When NpCl₃ (neptunium trichloride) in P6₃/m, No. 176 is calculated with MS0, the volume per atom is 25.1 Å³ per atom. In experiments on NpCl3 (P63/m), the volume is 25.36 Å³/atom (diffraction).

When intermetallic Ti₃NbRu₃Co in P4mm, No. 99 is calculated with GGA-PBEsol, the elastic stiffness coefficient c44 is 82.24 GPa, the Poisson's ratio νH in the Hill approximation is 0.323, the polycrystalline longitudinal elastic wave velocity vl is 6.232 km/s, the aggregate shear-wave velocity VS is 3.189 km/s and the θD^el is 440.0 K.

We ran BLYP on TiAu3 in Pm-3m (remark: doubtful) and found that its volume per atom is 19.0 Å³ per atom.

We ran AM05 on intermetallic Hf₅Os₄Co in P4/mmm, No. 123 (+1.5% biaxial strain in the (001) plane) and found that its electronic DOS in a window of about ±0.2 eV centered on the Fermi energy is 0.350 states/eV per atom.

When MgCdZn4Se6 in P3m1 (-2.25% uniaxial strain along [1-100]) is calculated with GGA-PBEsol, the CBM effective mass is 0.10 m0.

We ran rev-vdW-DF2 on PF₃ (phosphorus trifluoride) in Ama2, No. 40 (remark: doubtful) and found that its hole effective mass (harmonic mean over directions) is 6.321 m0.

When intermetallic Co₄Pd in R3̄m, No. 166 is calculated with HSE06 hybrid DFT, the calculated band gap is 0.00 eV.

When CoPd2 in C2/m (no spin) is calculated with LAK, the electronic DOS in a window of about ±0.2 eV centered on the Fermi energy is 1.842 states/eV per atom.

We ran r2SCAN+SOC on intermetallic Au₅Zn₃ in P4/mmm, No. 123 (remark: doubtful: it includes the strain energy of another functional's geometry) and found that its heat of formation is -0.19 eV/atom.

We ran rVV10 on tantalum hafnium selenide (TaHf₂Se₆) in C2/m, No. 12 and found that its heat of formation is -1.06 eV/atom.

When scandium palladium boride (Sc₂Pd₆B) in Fm3̄m, No. 225 is calculated with vdW-DF2, the electronic DOS in a window of about ±0.2 eV centered on the Fermi energy is 0.726 states/eV per atom.

When SrMnSeO6 in P312 (on the lattice of SrMnSO6) is calculated with PBEsol+DMFT, the largest persistent d-electron local moment in the paramagnet is 2.899 μB and the largest instantaneous d-shell moment m_inst is 3.110 μB.